EAM (force field) run on bcc Fe (Im-3m), -1.2% uniaxial strain along [001] finished: V/N = 11.7 A^3/atom [experiment: unstrained Fe (Im-3m): volume = 11.78 Å³/atom (diffraction)]
DFT-PBEsol run on CaCl2-type CaBr2 finished: density = 3.458 g/cc, average nearest-neighbor distance ⟨dNN⟩ = 2.870 Å, a-axis length = 6.511 Å, unit-cell parameter b = 6.852 Å, unit cell dimension c = 4.303 Å, mean Br-site bond distance (CN = 3) = 2.877 Å [experiment: density = 3.353 g/cm³ (orthorhombic, 298 K), a = 6.584, b = 6.871, c = 4.342 Å (diffraction, on the paper's own axes)]
DFT-PBE run on orthorhombic LaTaO4 finished: longest Ta–X distance (X = first-shell neighbor) = 2.095 Å
rSCAN run on B2NP (P-6m2) finished: harmonic mean of the directional hole effective masses = 0.122 mₑ
PET-OMat-S+D3(BJ) (machine-learned potential) run on triclinic ordered In0.5Ga0.25Al0.25N (P1, No. 1), ordered P1 structure with 67% unlike-atom pairs finished: energy relative to the Cm ordering = -0.145 meV per atom
PBE+D3(BJ) run on SnPd2Te4Se2 (P3m1), on the lattice of TiPd2Te4Se2 finished: D(E) averaged from about 0.2 eV below to about 0.2 eV above EF = 0.447 states/eV per atom
rSCAN run on NiSnO2Cl2, two-dimensional crystal, +0.75% uniaxial strain along the shortest lattice vector (remark: doubtful) finished: valence band maximum below the vacuum level = 4.79 eV
DFT-PBE run on monoclinic platinum gold silicide (PtAuSi2) (P2_1/m, No. 11) finished: density = 10.86 g/cc, average nearest-neighbor distance ⟨dNN⟩ = 2.405 Å, a-axis length = 5.808 Å, unit-cell parameter b = 3.669 Å, unit cell dimension c = 6.436 Å, conventional-cell β = 91.19 deg
PET-OMat-S (machine-learned potential) run on monoclinic Cu6SeS5 (Cm, No. 8) (remark: without LO-TO splitting) finished: highest phonon wavenumber at q = 0 (without LO–TO splitting) = 426 1/cm
PW91 run on orthorhombic titanium niobium oxide (TiNbO4) (Cmmm, No. 65) (remark: without LO-TO splitting) finished: highest phonon wavenumber at q = 0 (without LO–TO splitting) = 648 1/cm
MACE-MPA-0 (machine-learned potential) run on SiSn (Fm-3m), +0.75% biaxial strain in the (001) plane finished: V/N = 22.5 A^3/atom
DFT-PBEsol run on trigonal lead zinc tin telluride (Pb4ZnSnTe6) (P-3m1, No. 164) (remark: doubtful: it includes the strain energy of another functional's geometry) finished: heat of formation = -0.29 eV per atom
DFT (LDA) run on PtPdNi2Ge4 (Pm), +1.5% shear strain between [100] and [010] finished: average nearest-neighbor distance ⟨dNN⟩ = 2.366 Å, shortest Ge–neighbor distance in the first coordination shell = 2.305 Å, longest Ge–X distance (X = first-shell neighbor) = 2.788 Å
PET-MAD-S 1.6 (machine-learned potential) run on LiInO2 (I41/amd) finished: V/N = 10.9 A^3/atom
DFT-PBEsol run on tetragonal MoO2 finished: lowest zone-center optical phonon frequency (negative if imaginary) = 146.2 1/cm
DFT (LDA) run on rhombohedral ordered Sn0.5Ge0.25Si0.25 (R3m, No. 160), +3.6% biaxial strain parallel to (0001), zero out-of-plane strain finished: total energy per atom referenced to zero strain = 29.59 meV per atom, average in-plane stress (tensile positive) = 4.474 GPa
DFT (r2SCAN) run on C, two-dimensional crystal, uniaxially strained in-plane by +2%, normal to a shortest lattice vector finished: workfunction = 4.34 eV
PET-MAD-S 1.6 (machine-learned potential) run on Tl2PbSnI6 (P4/mmm) finished: V/N = 47.9 A^3/atom
optB88-vdW run on rock-salt CaS (Fm-3m), -0.75% biaxial strain in the (001) plane finished: V/N = 22.6 A^3/atom [experiment: unstrained CaS (Fm-3m): volume = 23.03 Å³/atom (diffraction)]
DFT (r2SCAN) run on trigonal GeHf3O8 (P312, No. 149) finished: V/N = 26.7 A^3/atom
DFT-PBEsol run on trigonal ordered Ga0.5Al0.5N (P3m1, No. 156) finished: V/N = 10.9 A^3/atom
DFT-PBE run on Ta2NbCo9 (P4/mmm) finished: lowest zone-center optical phonon frequency (negative if imaginary) = 101.1 1/cm
DFT-PBE run on tetragonal Fe4NiB2As (I4/mcm, No. 140) finished: maximum atom-resolved spin moment = 1.660 μB
SCAN run on orthorhombic Sn2SbVO6 (Pmm2, No. 25) finished: magnetic moment = 0.10 μ_B/atom
DFT-PBEsol run on monoclinic potassium iron selenide (KFeSe2) (C2/c, No. 15), -1.5% (001) biaxial strain finished: magnetic moment = 0.00 μ_B/atom
vdW-DF2 run on Ga3Al2Sb5 (R3m) finished: V/N = 33.4 A^3/atom
GFN1-xTB (tight binding) run on monoclinic palladium nickel silicide (PdNi3Si4) (Pm, No. 6), +1% (100) biaxial strain (remark: doubtful: it relaxed to a cell whose proportions differ from the given one's by over 8%) finished: V/N = 14.5 A^3/atom
DFT-PBEsol run on CdMgTe2 (P3m1) (remark: doubtful) finished: relative permittivity εr (electronic contribution, averaged over directions) = 6.927, long-wavelength refractive index n∞ averaged over polarisation directions = 2.632
GFN1-xTB (tight binding) run on orthorhombic ordered Ga0.5Al0.5P (Pmn2_1, No. 31), +1.5% (001) biaxial strain finished: V/N = 22.2 A^3/atom
DFT-PBE run on orthorhombic ordered Mg0.75Zn0.25O (Cmmm, No. 65), uniaxial [010] strain of -2.4%, laterally clamped finished: lowest zone-center optical phonon frequency (negative if imaginary) = 148.2 1/cm
DFT (r2SCAN) run on hexagonal Th-Ir-Zn compound ThIrZn (P-62m, No. 189) finished: V/N = 20.4 A^3/atom
PET-OMat-S (machine-learned potential) run on Al3P2As (Imm2) (remark: without LO-TO splitting) finished: highest phonon wavenumber at q = 0 (without LO–TO splitting) = 424 1/cm